Calculations on AsP4 (space group #36) with HSEsol, of the electrons alone, at long wavelengths yield a birefringence of 0.598 and a refractive index of 2.686.
Calculations on LiTe3 (space group Im-3m) with G0W0 from r²SCAN yield a lifetime of electrons at 2 eV by G0W0 of 4.6 fs, an inelastic mean free path of electrons at 2 eV by G0W0 of 7.3 nm, an inelastic mean free path of electrons at 5 eV by G0W0 of 4.8 nm, a lifetime of holes at 2 eV by G0W0 of 3.1 fs and an inelastic mean free path of holes at 2 eV by G0W0 of 1.6 nm.
With r²SCAN+rVV10, we obtain for KGeSb (space group #186) a formation energy of -0.3 eV/atom.
Calculations on Tl4Ge8S3 (space group #166) (wavelength: 850, thickness: 1500, diameter: 20, bias: 2, gap: HSE06, bands: hse06) with AMSET (on HSE06's bands) yield a mobility of electrons in the photodiode of 569.0 cm²/(V s) and a mobility of holes in the photodiode of 52.0 cm²/(V s).
With r2SCAN meta-GGA, we obtain for Na2TlW2Mo2O12 (space group #115) a contrast of the reflectance between polarisations at 555 nm of 4 points.
With perturbation theory (r²SCAN), we obtain for GeSbTe3 (space group #148) (temperature: 600, bands: hse06, carriers: holes, doping: 19) an electronic permittivity, as AMSET was given it of 18.3.
Calculations on In2SnBi2 (space group #12) with r²SCAN+rVV10 yield a plasma frequency along a of 8.08 eV, a plasma frequency along b of 8.08 eV, a plasma frequency along c of 7.75 eV and a highest plasma frequency of any direction of 8.08 eV.
Calculations on CaZn2Al2 (space group #139) with r2SCAN meta-GGA yield a phonon-limited resistivity at 300 K along the best direction in r2SCAN of 7.88 μΩ cm, a ratio of the highest to the lowest resistivity by direction in r2SCAN of 1.31, a phonon-limited resistivity at 77 K by Ziman's formula in r2SCAN of 1.12 μΩ cm, a rise of the phonon-limited resistivity with temperature at 300 K in r2SCAN of 0.377 % per K, a Drude lifetime of the electrons at 300 K in r2SCAN of 14.1 fs and a plasma energy in r2SCAN of 6.37 eV.
With r²SCAN+rVV10, from the optical spectrum, we obtain for LiMg4Cu4Ge4 (space group #111) a plasma energy of the free electrons of 5.11 eV.
Calculations on Sc2TeS2 (space group #71) with r²SCAN+rVV10 yield a density of 3.77 g/cm³, an energy above competing phases of 25 meV/atom and a cohesive energy of 5.35 eV/atom.
With HSE06 hybrid DFT, we obtain for CuTi6Nb3O20 (space group P2/c) (no spin) a formation energy of -2.9 eV/atom.
Calculations on Na4NiO3 (space group #12) with r²SCAN+U yield a lattice thermal conductivity along a at 300 K by the Boltzmann equation in r2SCAN+U of 1.86 W/(m K), a lattice thermal conductivity along b at 300 K by the Boltzmann equation in r2SCAN+U of 1.68 W/(m K), a lattice thermal conductivity along c at 300 K by the Boltzmann equation in r2SCAN+U of 1.40 W/(m K), a lattice thermal conductivity in its best direction at 300 K by the Boltzmann equation in r2SCAN+U of 2.22 W/(m K), a free path beyond which half of the heat is carried at 300 K by the Boltzmann equation in r2SCAN+U of 5.5 nm and a mean lattice thermal conductivity with one isotope of each element at 300 K by the Boltzmann equation in r2SCAN+U of 1.77 W/(m K).
Calculations on Tl3HfS2 (space group R3m) with r²SCAN+rVV10, from the optical spectrum yield a plasma energy of the free electrons of 4.45 eV.
Calculations on Be4Pd2Se5S (space group #115) (start: HSE06) with GW (G0W0 from HSE06) yield a calculated band gap of 2.0 eV.
With AMSET without the carriers' screening of phonons (r²SCAN's bands fitted to HSE06's, with spin-orbit coupling), we obtain for Li3HTe (space group #221) (temperature: 900, bands: hse06, carriers: holes, doping: 19) a Seebeck coefficient with 10¹⁹ holes per cm³ at 900 K by AMSET of 450 μV/K, a peak power factor with holes at 900 K by AMSET of 16.2 μW/(cm K²), a peak power factor with holes at 900 K by AMSET along the best axis of 16.2 μW/(cm K²), a ratio of the best axis's peak power factor with holes at 900 K by AMSET to the worst axis's at that doping of 1.0 and a peak figure of merit with holes at 900 K for an assumed lattice of 0.78.
Calculations on Pd2TeSe2 (space group R-3m) (spin-orbit: if heavy) with Ziman's formula (on r²SCAN's electron-phonon coupling, with PBEsol's spin-orbit correction) yield a rise of the phonon-limited resistivity with temperature at 300 K in r2SCAN, with any correction for spin-orbit coupling of 0.349 % per K.
Calculations on Tm6SeO12 (space group #148) with HSE06 hybrid DFT yield a formation energy of -3.2 eV/atom.
Calculations on mercury(II) bromide iodide (HgIBr) (space group #36) with r²SCAN+rVV10 yield a net magnetic moment of 0.0 μB/atom.
Calculations on Mo2CrSi2B6P12(001) surface (space group #5) (nonmagnetic calculation) with r2SCAN meta-GGA yield a work function of 4.7 eV.
Calculations on Zr2NbAl (space group #63) with r2SCAN meta-GGA yield a volume of 20 Å³/atom.
In experiments on CaSiN2 (Pbca), the optical gap is 4.5 eV (at an unstated temperature, by diffuse reflectance). With r2SCAN meta-GGA, we obtain for calcium silicon nitride (CaSiN2) (space group #122) a calculated band gap of 4.5 eV.
With r2SCAN meta-GGA, we obtain for Mn6AlSi (space group #123) a bulk modulus of 126 GPa.
With r2SCAN meta-GGA, we obtain for HfTi2O6(010) surface (space group #60) a surface energy of 1.2 J/m2.
With r2SCAN meta-GGA, we obtain for Sr2Ni2Cu(0001) surface (space group #164) (nonmagnetic calculation) a work function of 3.0 eV.